DFT results

Compound, Symmetry, System, Functional, Remark, Result, measured
Sc2AlSi2, Immm, "neutral Si vacancy, 40-atom cell", v2-sregTM, -, N(E) within ~0.4 eV of EF 0.469 states/eV per atom, -
C4Ta3Zr, "R-3m, rhombohedral", -, r²SCAN, -, N(E) within ~0.4 eV of EF 0.283 states/eV per atom, -
Pd3PtGe2, C2/c, -, OFR2, -, N(E) within ~0.4 eV of EF 0.212 states/eV per atom, -
Co2Si4Zr3, "C2/m, monoclinic", "Mo_Zr (13-fold site), 1 of 9 replaced", HSE, -, N(E) within ~0.4 eV of EF 0.393 states/eV per atom, -
A-site-ordered perovskite Cu3Fe4LaO12, -, "Cu_Fe^0, supercell size: 40 atoms", GGA-PBEsol, -, N(E) within ~0.4 eV of EF 0.518 states/eV per atom; largest on-site spin moment 2.397 μ_B, -
L12 Pd3Ti, "Pm-3m, cubic", "Fe_Ti, 1 of 8 replaced", r²SCAN, doubtful, N(E) within ~0.4 eV of EF 0.359 states/eV per atom, -
Cu5Si, P-62m, -, vdW-DF2, -, N(E) within ~0.4 eV of EF 0.322 states/eV per atom, -
O8Rb, "C2/m, monoclinic", "V_Rb^0, supercell size: 36 atoms", HISS, -, N(E) within ~0.4 eV of EF 0.188 states/eV per atom, -
palladium ditelluride, "P-3m1, trigonal", "I_Te, x_I = 16.7%", GGA-PBEsol, -, N(E) within ~0.4 eV of EF 0.542 states/eV per atom, -
Nb4SSe7, "P3m1, trigonal", -, r2SCAN+D3(BJ), -, "N(E) within ~0.4 eV of EF 0.535 states/eV per atom; E_mix (ref. NbSe2 and NbS2, both P-3m1) 0.512 meV per atom", -
La3Sn2Zn2, "Immm, orthorhombic", -, r2SCAN+D3(BJ), -, N(E) within ~0.4 eV of EF 0.764 states/eV per atom, -
C15 Co2Nb, "Fd-3m, cubic", "Zr_Co, x_Zr = 25%", LDA, -, N(E) within ~0.4 eV of EF 1.282 states/eV per atom, -
LaYAsSb, R3m, "neutral Y-on-La antisite, 28-atom cell", TASK, -, N(E) within ~0.4 eV of EF 0.052 states/eV per atom, -
Cu5Sc, "F-43m, cubic", "Lu_Sc, 1 of 4 replaced", HSE, -, N(E) within ~0.4 eV of EF 0.420 states/eV per atom, -
AlGe3Pt4Sr2, "P-4m2, tetragonal", -, OFR2, -, N(E) within ~0.4 eV of EF 0.533 states/eV per atom, -
CuIn2, "I4_1/acd, tetragonal", "In_Cu^0, supercell size: 24 atoms", GGA-PBEsol, -, N(E) within ~0.4 eV of EF 0.313 states/eV per atom, -
manganese aluminum boride MAB phase, -, -, HSE, -, N(E) within ~0.4 eV of EF 0.127 states/eV per atom; spin polarisation in the vicinity of the Fermi level 71.47 %; largest on-site spin moment 0.623 μ_B, "ordered moment 0.71 μB (for Mn, 1.6 K, neutron powder diffraction)"
ScAl2P3, P-6m2, "neutral Al vacancy, 24-atom cell", GGA-PBEsol, -, N(E) within ~0.4 eV of EF 0.486 states/eV per atom, -
F2LiMn3S4, "P-3m1, trigonal", "Cl_S (3-fold site), 1 of 12 replaced", mBEEF, -, N(E) within ~0.4 eV of EF 0.327 states/eV per atom; spin polarisation in the vicinity of the Fermi level 94.45 %; net μ_spin per cell 37 μ_B; largest on-site spin moment 4.370 μ_B, -
InNbPt6, "P4/mmm, tetragonal", "Ta_Nb, 1 of 4 replaced", r2SCAN+SOC, -, N(E) within ~0.4 eV of EF 0.324 states/eV per atom, -
AgBaPdSb2, "P4/nmm, tetragonal", -, OFR2, -, N(E) within ~0.4 eV of EF 0.383 states/eV per atom, -
As2SSc4Se, "P2/m, monoclinic", "V_As^0 (site 1 of 2), supercell size: 32 atoms", GGA-PBEsol, -, N(E) within ~0.4 eV of EF 0.435 states/eV per atom, -
Ga2PTi6, "P-62m, hexagonal", "Al_Ga, 1 of 6 replaced", GGA-PBEsol, -, N(E) within ~0.4 eV of EF 0.976 states/eV per atom, -
Fe3Ni, "P2/m, monoclinic", "Co_Fe (8-fold site), x_Co = 16.7%", PBEsol+SOC, -, N(E) within ~0.4 eV of EF 0.966 states/eV per atom; net μ_spin per cell 16.01 μ_B; largest on-site spin moment 2.590 μ_B; largest orbital moment magnitude on any atom 0.063 μ_B, -
titanium aluminide, "P3m1, trigonal", "Hf_Ti (site 1 of 5), 1 of 20 replaced", r2SCAN-L, -, N(E) within ~0.4 eV of EF 0.866 states/eV per atom, -
C2HfN2TaZr2, "C2/m, monoclinic", -, optPBE-vdW, -, N(E) within ~0.4 eV of EF 0.298 states/eV per atom, -
NbSiTi, "P31m, trigonal", "Mg_Ti, 1 of 9 replaced", HSE, -, N(E) within ~0.4 eV of EF 0.381 states/eV per atom, -
C4O3Ti8, "C2/m, monoclinic", "Si_C (site 3 of 3), 1 of 8 replaced", HSE, -, N(E) within ~0.4 eV of EF 0.311 states/eV per atom, -
BaCuSr2, "R3m, rhombohedral", "Hf_Sr (site 1 of 2), 1 of 14 replaced", WC, -, N(E) within ~0.4 eV of EF 0.897 states/eV per atom, -
PdRu3Ti8, "P4/mmm, tetragonal", "V_Pd^0, supercell size: 48 atoms", r²SCAN, -, N(E) within ~0.4 eV of EF 0.920 states/eV per atom, -
Al6CoRh2Ru3, "Immm, orthorhombic", -, r2SCAN+rVV10, -, N(E) within ~0.4 eV of EF 0.369 states/eV per atom, -
HfNb6Ta, "Amm2, orthorhombic", "Ta_Nb^0 (site 2 of 4), supercell size: 32 atoms", GGA-PBEsol, -, N(E) within ~0.4 eV of EF 1.392 states/eV per atom, -